Simulation summary

Crystal & Space group & System & Theory & Result \\
\hline
HfNi$_{5}$ & F$\bar{4}$3m, no. 216 & - & r2SCAN & ΔH$_{f}$ -0.3 eV/atom \\
BaZn$_{2}$F$_{6}$ & C2/m, no. 12 & - & r2SCAN & ΔH$_{f}$ -3.1 eV/atom \\
Si: the Si(001) surface with 1 B, 1 Ge and 1 Si added, structure 0cf4b2 & - & - & PBEsol & E − E$_{start}$ -1.37 eV \\
Nb$_{3}$NiSi$_{3}$ & Immm, no. 71 & - & r2SCAN & ΔH$_{f}$ -0.7 eV/atom \\
AgTaO$_{3}$ (silver tantalate) & R$\bar{3}$c, no. 167 & ion: Mn4+ & a hybrid's calculation of manganese's light (HSE06 ΔSCF on r2SCAN+U's structure, scaled to measurement) & Mn⁴⁺ R-line energy 1.75 eV \\
VCr$_{3}$B$_{4}$ & Cm, no. 8 & - & r2SCAN & net spin moment 0.0 μ_B/atom \\
Ru: the Ru(0001) surface with 2 C and 2 O added, structure 444731 & - & - & PBEsol & E − E$_{start}$ -0.55 eV \\
SrCuBi & P6$_{3}$/mmc, no. 194 & - & r2SCAN+rVV10 & atomic volume 27 Å³ per atom \\
Zn$_{2}$ScO$_{2}$N & P$\bar{3}$m1, no. 164 & - & r2SCAN with spin-orbit coupling & valence-band-edge spin splitting calculated with r²SCAN 0.000 meV; Rashba parameter at the VBM (r2SCAN) 0.00 eV Å; CBM spin splitting (r2SCAN) 0.000 meV; Rashba coupling strength α$_{R}$ at the bottom of the conduction band in r2SCAN 0.00 eV Å; valley splitting at the valence band maximum (r2SCAN) 0.000 meV \\
Cs2ZnH4 & Pnma & - & r2SCAN & calculated VBM–CBM gap 4.3 eV \\
AcIr$_{2}$B$_{2}$ & P6$_{2}$22, no. 180 & - & PBE & atomic volume 16 Å³ per atom \\
TbScCl6 & P42nm & - & r2SCAN+rVV10 & atomic volume 27 Å³ per atom \\